Within SevenNet-0+D3(BJ) (machine-learned potential), C5H13Cl3N2Mg (P21) is found to have an atomic volume of 10.6 Å^3/atom.

Mo2Se6Ta (Cm) (-0.8% (001) biaxial strain) was studied in r²SCAN+D3(BJ), where its atomic volume equals 20.6 Å^3/atom.

CdMgS4Zn2 (I-42m) (+2.25% (001) biaxial strain) was studied in DFT (r2SCAN), where its atomic volume equals 22.0 Å^3/atom.

Within rigid-ion Morse (force field), MgZrO3 (R-3c) is found to have an atomic volume of 12.1 Å^3/atom.

Within hybrid DFT (HSE06), Ag2GeO4Pb (I222) (at p = 16 GPa) (remark: doubtful) is found to have an atomic volume of 13.0 Å^3/atom.

As measured, unstrained BaO5Ti2 (C2) has a volume of 12.70 Å³/atom (293 K, diffraction). Within DFT-PBEsol, BaO5Ti2 (Pnma) (+0.75% (100) biaxial strain) is found to have an atomic volume of 13.6 Å^3/atom.

Within PET-OMAD-S (machine-learned potential), Cd2Pb4SSe4Te (C2) (-1.6% (100) biaxial strain) is found to have an atomic volume of 26.4 Å^3/atom.

CsN2V (Fd-3m) was studied in SG4, where its atomic volume equals 17.8 Å^3/atom.